Simulation summary

## ZnCd2S2Se [Imm2], P substituting for Se (PSe), 1 out of 5
DFT-PBE results
computed widest DOS gap near the Fermi level EF: 1.161 eV
computed ε(lowest unoccupied) − ε(highest occupied): 0.000 eV

## ZrHf2Se6 [P-3m1]
HSE06@PBE results
computed widest DOS gap near the Fermi level EF: 0.935 eV
computed ε(lowest unoccupied) − ε(highest occupied): 0.935 eV

## BCT-ZnO, neutral O self-interstitial (O_{i}), biaxially strained by +3% in the (001) plane, cell of 32 atoms
r2SCAN+rVV10 results
computed widest DOS gap near the Fermi level EF: 1.246 eV
computed ε(lowest unoccupied) − ε(highest occupied): 1.246 eV
experimental value: undoped ZnO (wurtzite, P63mc): band gap = 3.37 eV (bulk)

## Al3InGa2P3As3 [Cm], Si substituting for P (site 1 of 2), 1 in 9
DFT (r2SCAN) results
computed widest DOS gap near the Fermi level EF: 1.617 eV
computed ε(lowest unoccupied) − ε(highest occupied): 0.000 eV

## orthorhombic TaLaO4
SCAN results
computed widest DOS gap near the Fermi level EF: 3.830 eV
computed ε(lowest unoccupied) − ε(highest occupied): 3.830 eV

## Sr2ZrTiO6 [I4/m], Ca substituting for Sr, 1 in 6
AM05 results
computed widest DOS gap near the Fermi level EF: 2.650 eV
computed ε(lowest unoccupied) − ε(highest occupied): 2.650 eV

## Be2Zn3S4Se [R3m], neutral S vacancy (site 4 of 4), 40-atom cell
TPSS results
computed widest DOS gap near the Fermi level EF: 1.005 eV
computed ε(lowest unoccupied) − ε(highest occupied): 1.005 eV

## CdSrF4 [R-3m]
PW91 results
computed widest DOS gap near the Fermi level EF: 4.211 eV
computed ε(lowest unoccupied) − ε(highest occupied): 4.211 eV

## Ge3N4 [I-43d], neutral F interstitial, 28-atom cell
hybrid DFT (HSE06) results
computed widest DOS gap near the Fermi level EF: 2.608 eV
computed ε(lowest unoccupied) − ε(highest occupied): 0.000 eV
net magnetic moment of the simulation cell (spin only): 1 μB
maximum spin magnetic moment on a single atom: 0.116 μB

## W2ZnCdO8 [P2], neutral vacancy on the O sublattice (VO) (site 1 of 4), periodic cell with 24 atoms
PBE0@PBE results
computed widest DOS gap near the Fermi level EF: 3.093 eV
computed ε(lowest unoccupied) − ε(highest occupied): 3.093 eV

## orthorhombic MgGeN2 [Pna21]
HSE06@PBE results
computed widest DOS gap near the Fermi level EF: 4.077 eV
computed ε(lowest unoccupied) − ε(highest occupied): 4.077 eV
experimental value: MgGeN2 (Pna21): band gap = 4.28 eV (film, optical transmittance)

## fergusonite TaYO4 [C2/c], Ca substituting for Y (CaY), 1 out of 4
DFT (LDA) results
computed widest DOS gap near the Fermi level EF: 4.067 eV
computed ε(lowest unoccupied) − ε(highest occupied): 0.000 eV
experimental value: undoped TaYO4 (C2/c): optical gap = 5.0 eV (single crystal, absorption edge from Tauc plots of polarized transmittance)

## Pb2SSe [R-3m], neutral vacancy on the Se sublattice (VSe), periodic cell with 28 atoms
HSE03 results
computed widest DOS gap near the Fermi level EF: 0.538 eV
computed ε(lowest unoccupied) − ε(highest occupied): 0.538 eV
experimental value: undoped PbS0.5Se0.5 (alloy, Fm-3m): band gap = 0.33 eV (300 K)

## SnGeO4 [I-4m2]
PBE0@PBE results
computed widest DOS gap near the Fermi level EF: 3.402 eV
computed ε(lowest unoccupied) − ε(highest occupied): 3.402 eV

## In2Te5 [Cmc2_1]
DFT (LDA) results
computed widest DOS gap near the Fermi level EF: 0.609 eV
computed ε(lowest unoccupied) − ε(highest occupied): 0.609 eV

## Hf2TiVO8 [Pm]
r2SCAN+rVV10 results
computed widest DOS gap near the Fermi level EF: 2.308 eV
computed ε(lowest unoccupied) − ε(highest occupied): 0.822 eV

## ZnSiO3 [Cm]
HSE06@PBE results
computed widest DOS gap near the Fermi level EF: 2.979 eV
computed ε(lowest unoccupied) − ε(highest occupied): 2.979 eV

## β-ThCl4, neutral vacancy on the Th sublattice (VTh), periodic cell with 30 atoms
DFT (r2SCAN) results
remark: doubtful: the cell, or its vacuum, may be too small for this result
computed widest DOS gap near the Fermi level EF: 2.038 eV
computed ε(lowest unoccupied) − ε(highest occupied): 2.038 eV

## Ti3Sr2BaO9 [P-3m1], neutral vacancy on the Ti sublattice (VTi) (site 1 of 2), periodic cell with 30 atoms
DFT (r2SCAN) results
computed widest DOS gap near the Fermi level EF: 1.373 eV
computed ε(lowest unoccupied) − ε(highest occupied): 0.000 eV

## SnSi4C5 [I-4]
DFT (r2SCAN) results
computed widest DOS gap near the Fermi level EF: 1.983 eV
computed ε(lowest unoccupied) − ε(highest occupied): 1.983 eV

## Sr6GaN5 [P63/mcm], Ba substituting for Sr, 1 in 12
GLLB-SC results
remark: doubtful
computed widest DOS gap near the Fermi level EF: 1.629 eV

## PtSSe, Bi substituting for Se in a sheet, 1 in 12
GFN1-xTB (tight binding) results
computed widest DOS gap near the Fermi level EF: 0.975 eV
computed ε(lowest unoccupied) − ε(highest occupied): 0.000 eV

## MgSiO3 [C2/m]
HSE06@PBE results
computed widest DOS gap near the Fermi level EF: 6.572 eV
computed ε(lowest unoccupied) − ε(highest occupied): 6.572 eV
experimental value: MgSiO3 (enstatite, Pbca): band gap = 8.8 eV (300 K, normal-incidence specular reflectance)

## Al2InN3 [Cm]
DFT (r2SCAN) results
computed widest DOS gap near the Fermi level EF: 2.278 eV
computed ε(lowest unoccupied) − ε(highest occupied): 2.278 eV

## 2H-MoS2 [P63/mmc], neutral S vacancy, 24-atom cell
HSE06@PBE results
computed widest DOS gap near the Fermi level EF: 0.743 eV
computed ε(lowest unoccupied) − ε(highest occupied): 0.743 eV

## Cd3Mg3SeTe5 [P3m1], neutral vacancy on the Te sublattice (VTe) (site 1 of 5), periodic cell with 36 atoms
hybrid DFT (HSE06) results
computed widest DOS gap near the Fermi level EF: 1.659 eV
computed ε(lowest unoccupied) − ε(highest occupied): 1.659 eV

## InGaPAs [Pmm2], Al substituting for Ga, under -1% of biaxial strain in the (100) plane ({100} on the underlying tetragonal axes), 1 in 8
HSE06@PBE results
computed widest DOS gap near the Fermi level EF: 0.978 eV
computed ε(lowest unoccupied) − ε(highest occupied): 0.978 eV

## Ga3BAs4 [P-43m], C substituting for As (CAs), 1 out of 16
RPBE results
computed widest DOS gap near the Fermi level EF: 0.587 eV
computed ε(lowest unoccupied) − ε(highest occupied): 0.000 eV

## AlGaN2 [P3m1], Sc substituting for Al (ScAl) (site 2 of 2), 1 out of 8
HSEsol results
computed widest DOS gap near the Fermi level EF: 4.010 eV
computed ε(lowest unoccupied) − ε(highest occupied): 4.010 eV

## SnCu4P10 [R3m], O substituting for P (OP) (site 1 of 4), 1 out of 20
DFT (r2SCAN) results
computed widest DOS gap near the Fermi level EF: 0.431 eV
computed ε(lowest unoccupied) − ε(highest occupied): 0.000 eV

## Si5GeN8 [Cc], O substituting for N (ON) (site 8 of 8), 1 out of 16
AM05 results
computed widest DOS gap near the Fermi level EF: 3.544 eV
computed ε(lowest unoccupied) − ε(highest occupied): 0.000 eV

## Zr3HfO8 [I-42m]
PBEsol0 results
computed widest DOS gap near the Fermi level EF: 6.541 eV
computed ε(lowest unoccupied) − ε(highest occupied): 6.541 eV